In the lab, SnS (Pnma) shows a bulk modulus of 36.6 GPa (synchrotron powder XRD under pressure). DFT-r2SCAN predicts that stannous sulfide [Fm3̄m] (fixed PbS cell) has a B_0 of 41 GPa. PET-OMAD-S (machine-learned potential) predicts that Al5 As2 P2 Sb1 [I4̄m2] has a B_0 of 70 GPa. PET-OMat-S (machine-learned potential) predicts that C2 Co3 Mg2 Ni3 [Pmmm] has a B_0 of 185 GPa. PET-OMat-S (machine-learned potential) predicts that As3 Ga1 In2 [Imm2] has a B_0 of 53 GPa.